Calculated properties

Y$_8$IrZn$_2$ (C2/m); r²SCAN; volume 27 Å³/atom
HfZrGe$_2$As$_2$ (P4mm), silicon substitutional on arsenic (5-fold site), 1 in every 8 substituted; BLYP; density of states within about 0.4 eV of the Fermi level 0.353 states/eV per atom
AgRhF$_5$ (C2/c), neutral fluorine monovacancy (site 3 of 3), pure-element reservoirs, 28-atom supercell; SevenNet-0 (machine-learned potential); defect formation energy 2.4 eV
(110)-oriented NaCaP surface (F$\bar{4}$3m), film thickness 19.0 Å; PBEsol; ionization energy 3.9 eV
Zr$_2$Pt$_3$PdSi$_4$ (P$\bar{4}$m2), neutral palladium monovacancy, pure-element reservoirs, 40-atom supercell; r²SCAN; defect formation energy 1.3 eV
(110)-oriented K$_5$H$_3$F$_2$ surface (C2/m), film thickness 14.6 Å; HSE06; electron affinity 0.8 eV
Zr$_3$PbO$_8$ (I$\bar{4}$2m), neutral zirconium monovacancy (4-fold site), calculated in a cell of 24 atoms; LDA; net spin moment of the cell 3.999 μB; largest spin moment on one atom 0.590 μB
Sr2SnO4 (Pbam), neutral Sr interstitial, 28-atom cell; r2SCAN+rVV10; calculated widest gap near the Fermi level 0.544 eV; calculated gap between filled and empty levels 0.364 eV; vs measured: undoped Sr2SnO4 (Cmce): optical gap 4.6 eV (roughly, at an unstated temperature, by optical absorption)
Sr$_3$GaSb$_3$ (P2$_1$/c), silicon substitutional on gallium (site 1 of 2), 1 in every 8 substituted; HSE06; calculated widest gap near the Fermi level 0.722 eV; calculated gap between filled and empty levels 0.000 eV
Ta$_4$Cr$_7$Mo (Cmm2), dopants on nearby sites; r²SCAN; shortest distance between the two Mo atoms 2.566 Å
AgIn$_2$Sn$_2$ (I4mm), neutral indium on the silver site, pure-element reservoirs, 25-atom supercell; PBEsol; defect formation energy 0.2 eV
HfTa2Nb2C5 (C2/m), (001) surface, 10.0 Å film; PBEsol; surface energy 2.9 J/m2